{"compound": "Be₄FeSn", "space_group": "F4̄3m, #216", "method": "r²SCAN", "volume [Å³ per atom]": 9.9}
{"compound": "6H-carborundum", "system": "initial space group P63mc", "method": "r²SCAN", "volume [Å³ per atom]": 10.3, "observed": "volume 10.36 Å³/atom (6-layer polytype, diffraction)"}
{"compound": "Cd3Zn2Se4Te", "space_group": "R3m", "method": "PBEsol", "volume [Å³ per atom]": 26.9}
{"compound": "Ta₃Ir₂PdGaAl₂", "space_group": "Amm2, #38", "method": "r²SCAN", "volume [Å³ per atom]": 15.6}
{"compound": "TiRuAl₃", "space_group": "P3m1, #156", "method": "MS-PBEl", "volume [Å³ per atom]": 17.0}
{"compound": "Tl₂WBr₆", "space_group": "Fm3̄m, #225", "method": "HSE06", "volume [Å³ per atom]": 31.7}
{"compound": "MgHgTe₂", "space_group": "Pmn2₁, #31", "system": "+0.75% uniaxial strain parallel to [010]", "method": "PET-OMAD-S (machine-learned potential)", "volume [Å³ per atom]": 34.0}
{"compound": "molybdic anhydride (MoO₃)", "space_group": "Cc, #9", "method": "r²SCAN", "volume [Å³ per atom]": 13.7, "observed": "MoO3 (Pnma): volume 12.69 Å³/atom (diffraction)"}